When PuGaSn (space group P6/mmm) is calculated with AM05, the density of electronic states g(E) within roughly 0.2 eV on either side of the Fermi level is 2.067 states/eV per atom, the degree of spin polarisation around EF is 76.22 % and the maximum spin magnetic moment on a single atom is 5.304 μB.

When P2TeSe8 (space group C2/m) is calculated with HSE06+D3, the calculated band gap is 0.87 eV.

When Rb2MnFeC6N6 (space group Fm-3m) (-0.5% strain applied along the [111] axis) is calculated with hybrid DFT (HSE06), the maximum spin magnetic moment on a single atom is 1.003 μB.

When Ti4InSn (space group P-6m2) is calculated with vdW-DF3-opt1, the mean atomic volume is 17.9 Å³/atom.

We ran DFT (r2SCAN) on CsRbAgBi (space group Amm2) and found that its calculated lowest direct bandgap is 1.028 eV.

We ran SevenNet-l3i5 (machine-learned potential) on KInI3 (space group R-3) and found that its bulk modulus B is 8 GPa.

When InGaTe3 (space group P61) is calculated with B1WC, the calculated lowest direct bandgap is 1.804 eV.

When C10H10F6IN2P (space group C2/m) is calculated with rVV10 (remark: doubtful), the electron band mass is 2.61 m₀.

When TiMnTe4 (space group P-3m1) (-1.5% biaxial strain in the (0001) plane) is calculated with r²SCAN+rVV10, the density of electronic states g(E) within roughly 0.2 eV on either side of the Fermi level is 0.477 states/eV per atom, the degree of spin polarisation around EF is 53.52 % and the maximum spin magnetic moment on a single atom is 3.532 μB.

When Ga2TeSe (space group P63mc) is calculated with PET-OMat-S+D3(BJ) (machine-learned potential) (remark: without LO-TO splitting), the ω_max(Γ) is 286 cm^-1.

We ran DFT (PBEsol) on orthorhombic-I zirconia and found that its mean atomic volume is 11.2 Å³/atom. Measurements on ZrO2 (P21/c) find a volume of 11.72 Å³/atom (diffraction).

When Li2MgCuF6 (space group P4/mmm) is calculated with DFT-LDA, the density of electronic states g(E) within roughly 0.2 eV on either side of the Fermi level is 0.175 states/eV per atom, the degree of spin polarisation around EF is -36.35 % and the maximum spin magnetic moment on a single atom is 0.502 μB.

We ran PET-OMat-S (machine-learned potential) on Sc5Co4Pb (space group P4/mmm) and found that its lowest Γ-point phonon frequency excluding acoustic modes (imaginary reported as negative) is 39.49 cm^-1.

When Fe2CoAl2Ga2 (space group Fmmm) (-4.5% biaxial strain in the (001) plane) is calculated with hybrid DFT (HSE06), the density of electronic states g(E) within roughly 0.2 eV on either side of the Fermi level is 0.169 states/eV per atom.

We ran mBJ on Mg4SSe2Te (space group C2) and found that its strong-absorption edge at α = 10 × 10⁴ cm⁻¹ is 4.783 eV, its R(589 nm) is 12.84 %, its n at 589 nm is 2.117, its extinction coefficient at 589 nm is 0.000, its n at 193 nm is 2.488 and its extinction coefficient at 193 nm is 1.753.

We ran hybrid DFT (HSE06) on LiNbO3-type zinc metastannate (+2.4% strain applied along the [1-100] axis) and found that its electron band mass is 0.23 m₀.

When Ag5Si (space group P-62m) is calculated with DFT-LDA, the mean atomic volume is 15.9 Å³/atom.

When Sr2HfZrSb4 (space group P2/m) is calculated with DFT (PBEsol), the enthalpy of formation is -0.79 eV atom⁻¹.

We ran r²SCAN+D3(BJ) on CCl2F2 (dichlorodifluoromethane) (space group Fdd2) (at 2 GPa) and found that its electron band mass is 2.22 m₀.

We ran r²SCAN-L on La4ZnPdN4 (space group Cmmm) and found that its density of electronic states g(E) within roughly 0.2 eV on either side of the Fermi level is 0.415 states/eV per atom.

When C10H4N4S4 (space group P21/c) (at 2 GPa) is calculated with r²SCAN+D3(BJ) (remark: doubtful), the hole effective mass (harmonic mean over directions) is 0.910 m₀.

We ran r²SCAN+D3(BJ) on N (nitrogen) (space group C2221) (at 2 GPa) and found that its strong-absorption edge at α = 10 × 10⁴ cm⁻¹ is 8.118 eV, its R(589 nm) is 4.130 %, its n at 589 nm is 1.510, its extinction coefficient at 589 nm is 0.000, its n at 193 nm is 1.690 and its extinction coefficient at 193 nm is 0.000. In experiments on N2 (solid) at ambient pressure, the refractive index is 1.22 (4 K).

We ran DFT (PBEsol) on MgCdSc3Ag (space group I4/mmm) ((110) in-plane biaxial strain of -2%) and found that its mean atomic volume is 20.5 Å³/atom.

We ran HSE06+D3(BJ) on C28H15N5 (space group P-1) (at 2 GPa) (remark: doubtful: the cell isn't fully relaxed) and found that its mean atomic volume is 9.1 Å³/atom. Experimentally, C28H15N5 (P-1) at ambient pressure has a volume of 10.91 Å³/atom (293 K, diffraction).